DFT results

Crystal & Space group & Method & Remark & Result & experiment \\
\hline
SrPt2CuSi2 & P-3m1 & r2SCAN meta-GGA & metallic, and in good metals electrons carry most of the heat & bulk-to-shear modulus ratio 3.19; longitudinal acoustic velocity 4.17 km/s; shear wave velocity 1.96 km/s; mean sound velocity v$_m$ 2.21 km/s; θ$_D$ 250 K; theoretical minimum κ$_L$ 0.65 W/m·K & - \\
Mg$_2$CoN$_2$ & #12 & r2SCAN shifted to the HSE06 gap & - & calculated absorption onset energy minus bandgap 0.15 eV; E$_{onset}$ (direct absorption, α = 10/μm) 2.52 eV; α$_{direct}$ at λ = 589 nm 0.00 per μm; ideal PCE at 0.5 μm absorber thickness (direct transitions only) 14.1 % & - \\
Cs$_2$CuRuCl$_6$ & #164 & r2SCAN+rVV10 & - & magnetisation μ$_{0M}$ 0.045 T; spin polarization P at the Fermi energy -100 % & - \\
LaCuHf$_2$N$_4$ & #63 & HSE06 hybrid DFT & - & calculated energy gap 1.01 eV & - \\
Pd8Ga2Te & Immm & r2SCAN meta-GGA & - & N(E$_F$) with SOC 0.38 per eV per atom & - \\
TaIr & Pmma & r2SCAN meta-GGA & - & nearest-neighbour Ta–Ir distance 2.75 Å & - \\
Tl2GeO3 & Cmc21 & r2SCAN+rVV10 shifted to the HSE06 gap & - & real part of the refractive index for E ∥ a at 589 nm 2.40; real part of the refractive index for E ∥ b at 589 nm 2.37; n$_c$(589 nm) 2.41 & - \\
double perovskite Cs$_2$BiCuBr$_6$ & - & r2SCAN+rVV10 & - & ΔE$_{hull}$ 12 meV atom⁻¹; E$_{coh}$ per atom 2.98 eV/atom; volumetric mass density 5.14 g/cm³; heat of formation with spin-orbit effects included -1.238 eV/atom & - \\
ZnNi2O4 & I41/amd & r2SCAN+U & - & Zn 3d orbital occupancy per atom 9.9; occupied Zn 3d band centre relative to the VBM -5.43 eV; Ni 3d orbital occupancy per atom 8.0; occupied Ni 3d band centre relative to the VBM -3.90 eV; O 2p orbital occupancy per atom 5.1; occupied O 2p band centre relative to the VBM -4.05 eV & - \\
AgGa$_2$Al & #160 & r2SCAN meta-GGA & - & Ag 4d orbital occupancy per atom 9.8; centroid of the occupied Ag 4d PDOS (E$_F$ = 0) -5.53 eV; Ga 4s orbital occupancy per atom 1.2; centroid of the occupied Ga 4s PDOS (E$_F$ = 0) -5.89 eV; Ga 4p orbital occupancy per atom 2.1; centroid of the occupied Ga 4p PDOS (E$_F$ = 0) -4.21 eV & - \\
CsK$_3$Cd$_2$Pb$_2$ & #6 & r2SCAN meta-GGA & - & Pb 6s orbital occupancy per atom 1.8; occupied Pb 6s band centre relative to the VBM -7.97 eV; Pb 6p orbital occupancy per atom 3.9; occupied Pb 6p band centre relative to the VBM -0.97 eV & - \\
K$_3$YAc$_2$S$_6$ & #12 & r2SCAN+rVV10 & - & yttrium electric field gradient (V$_{zz}$) 1.25 ×10²¹ V/m²; Y quadrupolar asymmetry parameter η$_Q$ 0.26; actinium electric field gradient (V$_{zz}$) 16.1 ×10²¹ V/m²; Ac quadrupolar asymmetry parameter η$_Q$ 0.03 & - \\
Au$_6$GaSn$_2$ & #12 & r2SCAN meta-GGA & - & Au-5d N(E$_F$) per eV per Au atom 0.077; Ga-4s N(E$_F$) per eV per Ga atom 0.088; Ga-4p N(E$_F$) per eV per Ga atom 0.33; Sn-5s N(E$_F$) per eV per Sn atom 0.093; Sn-5p N(E$_F$) per eV per Sn atom 0.41 & - \\
cupric selenite (CuSeO$_3$) & #12 & r2SCAN+U+rVV10 & - & Néel temperature T$_N$ 16 K; T$_{MF}$ 42 K; Θ$_{CW}$ -39 K; bandwidth of the spin-wave dispersion 22 meV; maximum magnon velocity 9.2 km/s; lowest spin-wave speed c$_{min}$ 2.6 km/s & CuSeO3 (P21/c): Néel temperature 8 K (by magnetic susceptibility, on a single crystal) \\
Zr$_2$Ir$_4$GaSi$_3$ & #115 & r2SCAN meta-GGA & - & unscreened Drude plasma energy 3.86 eV; smallest principal Drude plasma energy ħω_p 2.55 eV; first (lowest) plasmon energy 20.83 eV; percentage of solar radiation absorbed by an opaque slab 48 %; luminous transmittance of a 10 nm thick film 25 %; spectral width of the indefinite-permittivity range 0.00 eV & - \\
Ba8RhAgAu2 & P2/m & r2SCAN meta-GGA & - & nearest-neighbour Ba–Rh distance 3.08 Å; nearest-neighbour Ba–Au distance 3.26 Å; nearest-neighbour Ba–Ag distance 3.34 Å & - \\
SmPdSn & #62 & r2SCAN meta-GGA & metallic, and in good metals electrons carry most of the heat & bulk-to-shear modulus ratio 2.41; longitudinal acoustic velocity 4.04 km/s; shear wave velocity 2.09 km/s; mean sound velocity v$_m$ 2.34 km/s; θ$_D$ 245 K; theoretical minimum κ$_L$ 0.57 W/m·K & - \\
Cs$_2$CaMgAs$_2$ & #72 & HSE06 hybrid DFT & - & calculated min. direct gap 2.30 eV; bandgap calculated with spin–orbit coupling (SOC) 2.04 eV & - \\
KLu$_5$Se$_8$ & #12 & r2SCAN+rVV10 & - & effective hole mass parallel to b 0.40 m_e; hole eff. mass (8° from bc-plane normal) 0.86 m_e; effective mass of holes at 8° to the c-axis 1.7 m_e & - \\
Ca$_3$PaPu$_2$N$_6$ & #12 & r2SCAN meta-GGA & - & ⟨q$_{Bader}$⟩(Ca) 1.45 e; ⟨q$_{Bader}$⟩(Pa) 2.44 e; ⟨q$_{Bader}$⟩(Pu) 1.91 e; ⟨q$_{Bader}$⟩(N) -1.77 e & - \\
Li$_3$CrPu$_3$S$_8$ & #166 & r2SCAN meta-GGA & - & net magnetic moment μ 0.00 μB per atom & - \\
NaAg$_2$HfF$_8$ & #10 & HSE06 hybrid DFT & - & calculated min. direct gap 1.17 eV; bandgap calculated with spin–orbit coupling (SOC) 1.16 eV & - \\
RbGe$_2$SiP$_3$ & #26 & r2SCAN+rVV10 shifted to the HSE06 gap & - & long-wavelength refractive index 2.80; ε$_∞$ 7.86; refractive index n (λ = 589 nm) 3.16; optical birefringence (λ → ∞) 0.286; birefringence value (Δn) at λ = 589 nm 0.404; E$_{onset}$ (direct absorption, α = 1/μm) 2.20 eV & - \\
RbCuVCl$_6$ & #5 & r2SCAN+U+rVV10 & - & nearest-neighbour Cu–Cl distance 2.29 Å; nearest-neighbour V–Cl distance 2.30 Å; nearest-neighbour Rb–Cl distance 3.20 Å & - \\